Simulation summary

HSE06 hybrid DFT gives monoclinic In2Na2SiS6 (No. 9) a calculated Eg^dir of 3.46 eV and a calculated SOC-corrected band gap of 3.45 eV. When In2Na2SiS6 (Cc) is measured, the band gap is 3.27 eV (monoclinic).

HSE06 hybrid DFT gives monoclinic HfSe2S (No. 11) a calculated Eg^dir of 1.46 eV.

r²SCAN+rVV10 gives zincblende gallium(III) arsenide (No. 216) a calculated Eg^dir of 0.98 eV. Experimentally, it has a band gap of 1.4 eV (zincblende).

HSE06 hybrid DFT gives double perovskite AlSr2SbO6 a calculated Eg^dir of 4.10 eV and a calculated SOC-corrected band gap of 4.10 eV.

HSE06 hybrid DFT predicts that In5SnSb3Te (P1) has a calculated Eg^dir of 0.30 eV and a calculated SOC-corrected band gap of 0.07 eV.

HSE06 hybrid DFT gives monoclinic CdAg2GeS4 (No. 7) a calculated Eg^dir of 2.05 eV and a crystal density of 4.70 g cm⁻³. Experimentally, CdAg2GeS4 (orthorhombic, Pmn2_1, Pmn21) has a density of 4.8334 g/cm³ (X-ray density). Experimentally, CdAg2GeS4 (orthorhombic, Pna2_1, Pna21) has a band gap of 2.32 eV.

HSE06 hybrid DFT predicts that perovskite GaLuO3 (No. 62) has a calculated Eg^dir of 5.72 eV, a crystal density of 9.08 g cm⁻³ and an energy above the convex hull of competing phases of 48 meV atom⁻¹. Experiment gives GaLuO3 (phase not stated) a density of 8.8 g/cm³.

HSE06 hybrid DFT gives monoclinic Ga3InN4 (No. 8) a calculated Eg^dir of 2.22 eV. In experiments on In0.25Ga0.75N (alloy, wurtzite, P63mc), the band gap is 2.71 eV (film, spectroscopic ellipsometry).